DFT results

crystal  space group  case  lab value  theory  result
Ba3AsN  P63/mmc  temperature: 600, bands: hse06, doping: 19  -  r²SCAN's bands fitted to HSE06's (with spin-orbit coupling)  bandgap of the input band structure (HSE06 with spin-orbit coupling, negative if the bands overlap) 1.40 eV
BaSbTe3  P212121, No. 19  (101) slab  -  DFT-r2SCAN  E_surf 0.34 J/m2
magnesium thiogallate  R-3m, No. 166  -  -  HSE06+D3  net spin moment 0.00 μB/atom
Cd3Zn5Br16  P2/m, No. 10  (001) slab  -  r²SCAN+rVV10  VBM depth below vacuum 7.38 eV
Zr7N6H2  R-3m  -  -  DFT-r2SCAN  modulus of rigidity (G) 132 GPa; modulus of elasticity 333 GPa
CrFeAl4  P1  -  -  DFT-r2SCAN  crystal density 4.27 g/cm³; energy above the lowest-energy combination of other phases 96 meV/atom; crystal binding energy relative to isolated atoms 3.89 eV/atom; density of states at the Fermi level 0.41 per eV per atom
LiMgH3  Pnma, No. 62  -  -  DFT-HSE06  theoretical energy band gap 4.71 eV
ScZr6N8  Fm-3m, No. 225  -  -  r²SCAN with the coupling to phonons  linear specific heat coefficient γ_el (r2SCAN, incl. any SOC correction) 8.08 mJ/(mol K²)
WTe5  Cmcm, No. 63  (023) slab  -  r²SCAN+rVV10  E_surf 0.19 J/m2
ilmenite-type lithium niobate  R-3, No. 148  -  LiNbO3 (R3c): smallest direct gap 4.3 eV (single crystal, 298 K, direct transition), band gap 3.88 eV (UV absorption edge)  DFT-HSE06  theoretical minimum direct energy gap 5.50 eV; theoretical band gap with SOC 5.50 eV
Ag2In2Te3Se  C2, No. 5  -  -  r²SCAN+rVV10  E_form -0.36 eV/atom
TaWO3F3  R3m  -  -  DFT-r2SCAN  crystal density 6.36 g/cm³; energy above the lowest-energy combination of other phases 104 meV/atom; crystal binding energy relative to isolated atoms 6.21 eV/atom; density of states at the Fermi level 0.22 per eV per atom